Calculations on intermetallic Y₃Rh₄Zn in P4/mmm with r2SCAN yield a wavelength of the reflectance dip of 410 nm and a R_min at the reflectivity dip of 35 %.

With r²SCAN+rVV10, we obtain for AuNb₂Se₄ (gold niobium selenide) in P3m1 an interband imaginary permittivity ε″ at 0.5 eV of 0.13, an interband imaginary permittivity ε″ at 0.75 eV of 1.2, an interband imaginary permittivity ε″ at 1 eV of 2.7, an interband imaginary permittivity ε″ at 1.25 eV of 7.2, an interband imaginary permittivity ε″ at 1.5 eV of 5.4 and an interband imaginary permittivity ε″ at 2 eV of 6.6.

With r2SCAN, we obtain for Rb3Er(PO4)2 in P-3m1 a conduction-band density-of-states effective mass of 0.46 m0, a CB effective density of states at 300 K of 7.8e+18 cm^-3, a ΔE to next CB of 0.63 eV, a mh* of 5.4 m0, a density-of-states mass md* for holes of 12 m0 and a valence band effective density of states Nv at 300 K of 1e+21 cm^-3.

With r2SCAN, we obtain for intermetallic BaCaAu in P2₁/c a formation energy from the elements of -0.56 eV/atom.

With r²SCAN+rVV10, we obtain for BaP₂ (barium phosphide) in C2/m an average volume per atom of 31.9 Å3/atom.

Calculations on NaAgSnCl₄ (sodium silver tin chloride) in Imma with r²SCAN+rVV10 yield a me* along b of 0.37 m0, an effective mass of electrons along the crystallographic a axis of 0.99 m0 and an electron m* (∥ c) of 1.2 m0.

Calculations on Ca₂NpVO₆ (calcium neptunium vanadium oxide) in P2₁/c with HSE06 yield a calculated Eg (direct) of 2.09 eV.

Calculations on Nb2V4Mo3 in C2/m with r2SCAN yield an average volume per atom of 15.1 Å3/atom.

With r2SCAN, we obtain for Ir₆Ga₃Sn₂B₂ (iridium gallium tin boride) in P6̄2m a C11 of 310 GPa, a C12 of 157 GPa, a C13 of 120 GPa, a C33 of 478 GPa and a C44 of 87.7 GPa.

Calculations on ZrNbNiP (zirconium niobium nickel phosphide) in P2₁/m with r2SCAN (remark: metallic, and in good metals electrons carry most of the heat) yield a B/G of 1.86, a vl of 6.69 km/s, a shear-wave speed cs of 3.74 km/s, an average elastic wave velocity vm of 4.17 km/s, a θD of 497 K and a minimum lattice thermal conductivity of 1.3 W m⁻¹ K⁻¹.

With r²SCAN+rVV10, we obtain for GdBiBr₆ (gadolinium bismuth bromide) in C2 an E_hull of 13 meV per atom, a cohesive energy per atom of 3.42 eV/atom, a ρ of 4.98 g/cm^3 and a heat of formation with spin-orbit effects included of -1.403 eV/atom.

With r²SCAN+rVV10, we obtain for NH₄ScF₄ in Pnma a mean Bader charge on nitrogen atoms of -1.17 e, a mean Bader charge on hydrogen atoms of 0.51 e, a mean Bader charge on scandium atoms of 2.26 e and a mean Bader charge on fluorine atoms of -0.78 e.

With r2SCAN, we obtain for Cu₂ZnAsS₄ in I4̄2m a 4p orbital population per As atom (occupied states) of 2.6, a 3p orbital population per S atom (occupied states) of 4.8 and a sulfur 3p band centre (filled states only, Fermi level at zero) of -4.27 eV.

With r²SCAN+rVV10, we obtain for InGeTe₃ in P3̄1m a B/G of 1.74, a vl of 2.82 km/s, a shear-wave speed cs of 1.61 km/s, an average elastic wave velocity vm of 1.79 km/s, a θD of 168 K and a minimum lattice thermal conductivity of 0.33 W m⁻¹ K⁻¹. When InGeTe3 (R-3) is measured, the longitudinal speed of sound is 2.842 km/s (polycrystal), the transverse speed of sound is 1.452 km/s (polycrystal) and the mean speed of sound is 1.615 km/s (polycrystal, Debye average of longitudinal and transverse speeds).

With r2SCAN, we obtain for intermetallic Ca₂AgAl₇ in P4mm (remark: metallic, and in good metals electrons carry most of the heat) an electron thermal conductivity ke at 300 K (WF law) of 51 W m⁻¹ K⁻¹, a B/G of 1.53, a vl of 6.40 km/s, a shear-wave speed cs of 3.79 km/s, an average elastic wave velocity vm of 4.20 km/s, a θD of 456 K and a minimum lattice thermal conductivity of 1.0 W m⁻¹ K⁻¹.

With HSE06, we obtain for SrEuZnN₂ (strontium europium zinc nitride) in I4mm a calculated Eg (direct) of 0.60 eV.

With r2SCAN, we obtain for Cr2GaC in R-3m a dNN(Cr–C) of 2.00 Å and a dNN(Cr–Ga) of 2.70 Å.

With r2SCAN, we obtain for intermetallic Mg₇In₂Al₂ in C2/m a reflectance at a wavelength of 450 nm of 87 %, a reflectance at a wavelength of 550 nm of 87 %, a reflectance at a wavelength of 633 nm of 87 % and a reflectance at a wavelength of 650 nm of 87 %.

With r2SCAN, we obtain for Na₃FeH₇ (sodium iron hydride) in P4₂/mnm an E_hull of 0.0 meV per atom, a cohesive energy per atom of 2.43 eV/atom and a ρ of 2.04 g/cm^3.

Calculations on Sc2Mg3Ag3 in R3m with r2SCAN yield a lightness in the CIE L*a*b* color space of 77, a CIELAB a* of 1, a color parameter b* of 6 and a chroma (C*ab) of 6.

Calculations on RaPb₃Br₈ (radium lead bromide) in Pm3̄m with HSE06 yield a calculated VBM–CBM gap of 3.57 eV.

Calculations on intermetallic LaCu₂GaSn in P4/nmm with r2SCAN yield an average volume per atom of 19.9 Å3/atom.

With r2SCAN, we obtain for CaAg9Sn2 in R-3m a mean Bader charge on calcium atoms of 1.47 e, a mean Bader charge on silver atoms of -0.19 e and a mean Bader charge on tin atoms of 0.13 e.

Calculations on intermetallic Y₂RhSn in P2₁/m with r2SCAN yield a shear modulus of 31.7 GPa, a modulus of elasticity in tension of 83.5 GPa, a Poisson's ratio σ of 0.32, a ρ of 6.66 g/cm^3, an inverse volume compressibility of 75.5 GPa and an A^U of 0.78.

With r2SCAN, we obtain for BaCaP4O12 in P21/c an E_hull of 0.0 meV per atom, a cohesive energy per atom of 5.61 eV/atom and a ρ of 3.20 g/cm^3.

Calculations on intermetallic LiAcPt₂In in I4̄m2 with r2SCAN yield a lightness in the CIE L*a*b* color space of 74, a CIELAB a* of 9, a color parameter b* of 10 and a chroma (C*ab) of 14.

With r²SCAN+rVV10, we obtain for TlLaSnBr₆ (thallium lanthanum tin bromide) in P3̄1c a Sn-site Vzz of 0.45 ×10²¹ V/m², an EFG asymmetry (Sn) of 0.00, a Br-site Vzz of -10.9 ×10²¹ V/m², an EFG asymmetry (Br) of 0.91, a magnitude of e²qQ/h at the Br site of 81.4 MHz and a highest Br NQR frequency of 46.0 MHz.

With r2SCAN, we obtain for Mn2Co3Zn in Cmmm a calculated VBM–CBM gap of 0.00 eV.

With r²SCAN+rVV10, we obtain for Li4I3Br in Pmn21 a mh* along a of 2.2 m0, a hole eff. mass (c direction) of 2.8 m0 and a mh* (∥ b) of 4.5 m0.

With r2SCAN, we obtain for Ca5Ni17Ge8 in Amm2 an incompressibility of 120 GPa.

Calculations on intermetallic Sc₂MgZr₂ in P3̄m1 with r2SCAN yield an average volume per atom of 24.1 Å3/atom.

With r2SCAN, we obtain for Li₈PbO₆ (lithium lead oxide) in R3̄ an incompressibility of 91 GPa.